First-principles data

trigonal Mg₆CaB₂ [P3m1] by PBEsol -> magnetic moment 0.00 Bohr magnetons per atom
Li3Al2 [R-3m] by r2SCAN+rVV10 -> largest plasma energy ħω_p along any direction 5.46 eV, ħω_p,max − ħω_p,min 0.31 eV
monoclinic ZnBa₂TeO₆ [C2/m] by r2SCAN -> heat of formation -2.21 eV per atom
rhombohedral Th₂EuB₆C₃ [R3̄m] by r2SCAN -> V/N 12.4 Å³ per atom
rhombohedral MgLiCl₃ [R3] by r2SCAN+rVV10 -> heat of formation -2.18 eV per atom
orthorhombic Ag₅PS₄Cl₂ [Amm2] by HSE06 -> HSE06 band gap 2.63 eV; vs observed: optical gap = 2.71 eV (at room temperature, by diffuse reflectance)
monoclinic Ca₂Te₃O₈ [C2/c] by HSE06 -> heat of formation -1.76 eV per atom
orthorhombic NiLa₂N [Cmcm] by the learned potential PET-OMATPES, at its own relaxed structure and not DFT's -> MLIP-optimized volume 20.48 Å³ per atom, E_form (relaxed and evaluated with an ML potential) -0.890 eV per atom, MLIP hull distance at the MLIP-optimized geometry 20 meV per atom
tetragonal AlHg₂Li₂ [I4mm], wavelength: 350, thickness: 10 by PBEsol, for the best-conducting or the mean polarisation -> lowest plasmon energy (best-conducting or mean polarization) 9.81 eV
tetragonal trisodium orthovanadate [P4̄2₁c] by r2SCAN -> V/N 13.3 Å³ per atom
Cs4AgGaTe4 [I222] by HSE06 -> calculated energy gap 2.51 eV
rhombohedral AlPb₂SbO₆ [R3m] by HSE06 -> heat of formation -1.64 eV per atom
monoclinic tungsten(VI) dioxydiiodide [C2/c] by HSE06 -> calculated smallest valence-to-conduction band separation at the same k-point 0.39 eV
tetragonal NaSiBO₄ [I4̄] by HSE06 -> calculated energy gap 7.78 eV
orthorhombic AuMgAgO₄ [Imma] by r2SCAN -> V/N 14.0 Å³ per atom
GeP2 [P-421m] by r2SCAN+rVV10 -> average electron effective mass 0.31 m0
cubic ZnRu₂Ti [Fm3̄m] by r2SCAN -> V/N 13.8 Å³ per atom
rutile TiO2 [P42/mnm] by PBEsol -> density 4.28 g/cm^3; vs observed: density = 4.26 g/cm³ (rutile, white pigment)
HfMnP2 [P-3m1] by r2SCAN -> density 7.27 g/cm^3, cohesion energy 5.08 eV per atom, electronic DOS g(EF) 0.356 per eV per atom
cubic PdNaP [P2₁3] by r2SCAN, from the Fermi surface -> mean plasma frequency 2.74 eV
tetragonal lithium borofluoride [I4̄] by r2SCAN+rVV10 -> heat of formation -3.17 eV per atom; vs observed: LiBF4 (P3121): formation enthalpy = -1838.4 kJ/mol (298 K)
Na4CuAuSb2 [Pnnm] by r2SCAN+rVV10, averaged at 300 K -> ⟨mh*⟩ 0.49 m0
GaAlBiSb [R3m] by r2SCAN+rVV10 -> magnetic moment 0.00 Bohr magnetons per atom
hexagonal Na₃Nb₃O₁₂B₂ [P6̄2m] by r2SCAN with independent particles and HSE06's gap, where absorption reaches 1 per μm (remark: 0.78 eV above the gap) -> photon energy at which the absorption coefficient reaches 1 μm⁻¹ 4.22 eV